Calculated properties

When wurtzite ZnTe is calculated with LDA, the volume per atom is 27.1 Å3/atom. Experimentally, ZnTe (P63mc) has a volume of 27.59 Å³/atom (diffraction).
When the (100) surface of β-Ga2O3 (C2/m) (11.9 Å film) is calculated with RPBE (remark: doubtful: it includes the strain energy of another functional's geometry), the specific surface energy is 0.31 J/m^2.
We ran GGA-PBE on NaLiHg (P-6m2, no. 187) and found that its unit-cell edge length a is 4.916 angstrom and its length of lattice vector c is 3.462 angstrom.
When the (100) IrGa<sub>3</sub> surface (P4<sub>2</sub>/mnm, no. 136) (16.2 Å thick) is calculated with r²SCAN, the computed E<sub>gap</sub> is 0.00 eV.
We ran LDA on a sheet of AuI (P42/ncm) (2 layers) and found that its E<sub>vac</sub> − E<sub>CBM</sub> is 3.53 eV.
When a neutral gallium vacancy (VGa) (site 4 of 5) in Ga<sub>5</sub>AlN<sub>6</sub> (Cm, no. 8) (36-atom simulation cell) is calculated with GGA-PBEsol (remark: doubtful), the total magnetization of the cell is 3 μB.
We ran GGA-PBE on a nitrogen-for-oxygen substitution (NO) (site 3 of 3) in Ta<sub>2</sub>O<sub>5</sub> (Pmmn, no. 59) (5% N doping) and found that its unit-cell edge length a is 3.864 angstrom, its b is 13.21 angstrom, its length of lattice vector c is 3.903 angstrom, its mean distance between the dopant and its 2 nearest neighbours is 1.948 angstrom and its relative change in volume per atom is 0.460 %.
When a neutral silicon vacancy (VSi) (site 4 of 7) in Si<sub>7</sub>C<sub>3</sub>Ge<sub>4</sub> (R3m, no. 160) (42-atom host supercell, chemical potentials taken from the elemental phases) is calculated with GGA-PBEsol (remark: doubtful), the formation energy E<sub>f</sub> is 0.41 eV.
When the (100) MnP-type PdGe surface (Pnma, no. 62) (11.4 Å thick) is calculated with GGA-PBEsol, the specific surface energy is 1.58 J/m^2.
When TiNbCN (P3m1) is calculated with PET-OMAD-S (machine-learned potential), the volume per atom is 10.5 Å3/atom.
When an atomically thin sheet of VMoO<sub>5</sub> (P4/n, no. 85) (1 monolayer) is calculated with HSE, the net spin moment is 0.14 μB per atom.
When Sn substituting for As (site 2 of 3) in In3GaN2As2 (P-4m2) (25% Sn) is calculated with GGA-PBEsol (remark: doubtful), the DOS within ~0.4 eV of E<sub>F</sub> is 0.240 states/eV per atom.
We ran r²SCAN on Pd2Si (P-62m) and found that its unit-cell edge length a is 6.474 angstrom and its length of lattice vector c is 3.510 angstrom. In experiments on Pd2Si (P-62m), a = 6.528, c = 3.437 Å (Fe2P type (C22), Si-rich limit).
When rock-salt ScBi (Fm-3m) is calculated with PET-OMat-S (machine-learned potential), the formation enthalpy is -0.65 eV per atom.
When a neutral arsenic vacancy (VAs) (next to 2 Al and 2 Ga) in InGaAlAs<sub>3</sub> (Imm2, no. 44) (30-atom host supercell, chemical potentials taken from the elemental phases) is calculated with GGA-PBEsol, the formation energy E<sub>f</sub> is 3.60 eV.
When Na<sub>2</sub>TaNbO<sub>6</sub> (R3, no. 146) is calculated with GGA-PBE, the shear modulus (VRH average) is 38.32 GPa, the Hill Young's modulus E<sub>H</sub> is 98.81 GPa, the maximum zone-centre phonon frequency ω<sub>max</sub> of the modelled cell is 766.4 cm-1, the NaNbO<sub>3</sub>–NaTaO<sub>3</sub> mixing energy (R-3 endmembers as reference) is 1.280 meV atom⁻¹, the isotropic Poisson ratio (VRH) is 0.289 and the v<sub>L</sub> (polycrystal) is 4.992 km/s.
We ran MACE-MPA-0 (machine-learned potential) on neutral antisite zirconium on the nickel sublattice (ZrNi) (next to 1 Hf, 4 Sn and 3 Zr) in HfZrNi<sub>2</sub>Sn<sub>2</sub> (R3m, no. 160) (24-atom host supercell, chemical potentials taken from the elemental phases) and found that its formation energy E<sub>f</sub> is 5.10 eV.
When HfZr2Sn3N8 (C2/m) is calculated with GGA-PBE, the Hf<sub>3</sub>Sn<sub>3</sub>N<sub>8</sub>–Zr<sub>3</sub>Sn<sub>3</sub>N<sub>8</sub> mixing energy (R-3m endmembers as reference) is 1.328 meV atom⁻¹.
We ran LDA on Ni<sub>6</sub>PGa<sub>2</sub> (P-62m, no. 189) and found that its volume per atom is 11.0 Å3/atom.
We ran GGA-PBE on a (010) film of GaAl2As3 (about 12 Å thick ({110} on the underlying cubic axes)) and found that its ionization potential (IP) is 5.15 eV.
We ran GGA-PBE on TaCuAl<sub>2</sub> (Fmmm, no. 69) and found that its unit-cell edge length a is 5.385 angstrom, its b is 5.390 angstrom, its length of lattice vector c is 8.596 angstrom, its ρ is 7.945 g/cm^3, its mean NN distance is 2.693 angstrom and its avg. distance from Cu to its 12 NNs is 2.812 angstrom.
When a neutral platinum vacancy (VPt) in PtPdGe<sub>2</sub> (Pmn2<sub>1</sub>, no. 31) (32-atom host supercell, chemical potentials taken from the elemental phases) is calculated with r²SCAN (remark: doubtful: it includes the strain energy of another functional's geometry), the formation energy E<sub>f</sub> is 1.80 eV.
When the (11-20) HfMoN<sub>2</sub> surface (P-6m2, no. 187) (9.1 Å thick) is calculated with r²SCAN, the DOS within ~0.2 eV of E<sub>F</sub> is 0.514 states/eV per atom.
We ran RPBE on a tantalum-for-germanium substitution (TaGe) in HfGe<sub>2</sub>TiO<sub>8</sub> (Cmmm, no. 65) (sublattice concentration 1/4) and found that its computed widest DOS gap near the Fermi level E<sub>F</sub> is 1.517 eV and its computed energy gap between occupied and unoccupied states is 0.000 eV.